Simulation summary

In experiments on unstrained HfGe2 (Cmcm), the volume is 18.03 Å³/atom (diffraction). When ZrSi2-type hafnium digermanide (+0.5% equibiaxial strain in (001)) is calculated with DFT-PBEsol, the volume is 17.6 Å³/atom. In the lab, Na2GeO3 (Cmc21) shows a volume of 13.83 Å³/atom (diffraction). We ran PET-MAD-S 1.6+D3(BJ) (machine-learned potential) on sodium germanate (Na$_2$GeO$_3$) (space group Cmc2$_1$) and found that its volume is 13.5 Å³/atom. We ran PET-OMAD-S (machine-learned potential) on Ir7Pt (space group Cmmm) (+2.4% biaxial strain in the (010) plane) and found that its volume is 14.6 Å³/atom. When lanthanum bismuth aluminum oxide (LaBiAl$_2$O$_6$) (space group I$\bar{4}$2m) (-0.75% equibiaxial strain in (001)) is calculated with CHGNet 0.3.0 (machine-learned potential), the volume is 11.0 Å³/atom. We ran DFT (r2SCAN) on Cd$_4$P$_6$ICl (space group C2) (-1.6% equibiaxial strain in (010)) and found that its volume is 23.0 Å³/atom. In the lab, unstrained WO3 (P6/mmm) shows a volume of 14.99 Å³/atom (diffraction). We ran PET-OMAD-S (machine-learned potential) on hexagonal tungsten trioxide (space group P6/mmm) (+2% [1$\bar{1}$00] uniaxial strain) and found that its volume is 15.3 Å³/atom. In experiments on unstrained LiV2O4 (Fd-3m), the volume is 10.00 Å³/atom (295 K, diffraction). When LiV2O4 (space group Fd-3m) (-0.75% biaxial strain in the (001) plane) is calculated with DFT (r2SCAN), the volume is 9.8 Å³/atom. When berndtite (tin disulfide) (space group P$\bar{3}$m1) is calculated with r²SCAN+rVV10, the volume is 23.0 Å³/atom. When intermetallic HfZrCu (space group I4mm) is calculated with DFT-PBE, the volume is 19.2 Å³/atom. We ran SevenNet-l3i5 (machine-learned potential) on sodium lanthanum zirconium oxide (NaLaZr$_2$O$_6$) (space group Imm2) and found that its volume is 13.9 Å³/atom. We ran DFT (r2SCAN) on In2NSb (space group R3m) (+0.75% uniaxial strain along [11-20]) and found that its volume is 24.2 Å³/atom. When titanium iridium silicide (Ti$_3$IrSi$_4$) (space group Pm) (-1% [001] uniaxial strain) is calculated with PET-OMat-S (machine-learned potential), the volume is 14.5 Å³/atom. We ran DFT (r2SCAN) on hafnium tantalum carbide (HfTa$_2$C$_3$) (space group I4/mmm) and found that its volume is 11.5 Å³/atom. We ran DFT (r2SCAN) on PbGeC$_2$ (space group P$\bar{4}$m2) (+2% [110] uniaxial strain) and found that its volume is 15.0 Å³/atom. When nickel vanadium tantalum oxide (Ni$_2$V$_2$Ta$_2$O$_9$) (space group P$\bar{3}$c1) is calculated with PBE+U, the volume is 11.4 Å³/atom. We ran PET-OMat-S (machine-learned potential) on AuInSTe (space group I2$_1$2$_1$2$_1$) and found that its volume is 29.3 Å³/atom. When hafnium tin oxide (Hf$_2$SnO$_6$) (space group P$\bar{3}$m1) is calculated with DFT-PBEsol, the volume is 10.7 Å³/atom. We ran MACE-MPA-0 (machine-learned potential) on YInN2 (space group C2/m) (-1% uniaxial strain along [100]) and found that its volume is 13.9 Å³/atom. When potassium barium silicide (K$_2$BaSi$_4$) (space group Ima2) (+2.4% [010] uniaxial strain) is calculated with CHGNet 0.3.0 (machine-learned potential), the volume is 30.5 Å³/atom. When Ni4Cd3Si3 (space group Pm) is calculated with DFT (LDA), the volume is 14.1 Å³/atom. When intermetallic PdNi$_6$ (space group Immm) (+1.6% equibiaxial strain in (010)) is calculated with MEAM (force field), the volume is 11.7 Å³/atom. When FePd3Cu3Al (space group P-4m2) (+2.4% biaxial strain in the (001) plane) is calculated with PET-OMat-S (machine-learned potential), the volume is 13.7 Å³/atom. In experiments on VTe2 (C2/m), the volume is 24.47 Å³/atom (diffraction). We ran DFT (r2SCAN) on VTe2 (space group Pa-3) and found that its volume is 26.1 Å³/atom. We ran DFT-PBEsol on SnGeSi$_2$O$_8$ (space group Pm) (+1.6% [001] uniaxial strain) and found that its volume is 9.4 Å³/atom.